DFT results

With WC, we obtain for AgYOS in Pmm2 a calculated Eg^dir of 1.057 eV.

Calculations on CaF2 in Fm-3m with HSE06 yield a calculated energy band gap of 9.23 eV. Measurements on it find a band gap of 12.5 eV.

With RPBE, we obtain for WSi2C3 in P3m1 a calculated energy band gap of 0.00 eV.

With PBE, we obtain for cubic BAs (remark: without LO-TO splitting) a highest Γ-point phonon frequency of 679 cm⁻¹. When BAs (F-43m) is measured, the highest zone-centre phonon is 698 cm⁻¹ (zinc blende, single crystal, 294 K, Raman spectroscopy).

With PBE+D3(BJ), we obtain for delafossite CuAlO2 in R-3m a volume of 10.0 Å^3/atom. In experiments on it, the volume is 10.04 Å³/atom (diffraction).

With PBE+U, we obtain for Sr8CaEuSi6 in I4/m a lattice parameter a of 7.976 angstrom and a cell parameter along the c axis of 15.96 angstrom.

With HSE06@PBE, we obtain for a sheet of GeSb2Te4 (remark: doubtful: the step to a band edge, which was taken from another method's bands, may not hold here) a calculated energy band gap of 1.07 eV.

With PBE, we obtain for Ta2WCo9 in R3m a near-Fermi-level density of states (DOS, window half-width ≈ 0.4 eV) of 0.963 states/eV per atom.

With PBE, we obtain for Ti5SnN6 in C2/m a lattice parameter a of 15.86 angstrom, a cell length b of 3.050 angstrom, a cell parameter along the c axis of 5.396 angstrom, a density of 5.980 g/cc, an average nearest-neighbor distance of 2.133 angstrom and a lattice angle β of the conventional cell of 109.8 °.

With r2SCAN, we obtain for KGeI3 in R3m a CBM effective mass of 0.35 m₀.

Calculations on Ga3PAs2 in Cc (+1.5% biaxial strain in the (010) plane) with r2SCAN yield a calculated Eg^dir of 1.105 eV.

With PBEsol, we obtain for wurtzite LiF in P63mc (+2% biaxial strain in the (11-20) plane, other dimensions held) an average nearest-neighbor distance of 1.887 angstrom, a minimum first-shell distance around Li of 1.887 angstrom and a longest Li–neighbour distance in the first coordination sphere of 1.898 angstrom.

With PBE, we obtain for SnSi2C3 in P3m1 a hole effective mass (harmonic mean over directions) of 0.488 m₀, an isotropic shear modulus μ (Hill approximation) of 131.7 GPa, a Young's modulus (Voigt–Reuss–Hill average) of 315.5 GPa, an elastic modulus C11 of 367.5 GPa and an elastic modulus C12 of 83.13 GPa.

With revTPSS, we obtain for ZrSeS in P-3m1 a calculated energy band gap of 0.00 eV. In experiments on ZrSeS (alloy, P-3m1), the band gap is 1.32 eV (optical absorption).

With r2SCAN+rVV10, we obtain for Mn3SeO6 in R3 a highest spin magnetic moment among all atomic sites of 4.463 μ_B.

With PET-OMAD-S (machine-learned potential), we obtain for ScIn2AlN4 in P4mm (+1.6% uniaxial strain along [110]) a strain energy Es of 2.114 meV atom⁻¹ and an axial stress under uniaxial loading (tensile positive) of 3.596 GPa.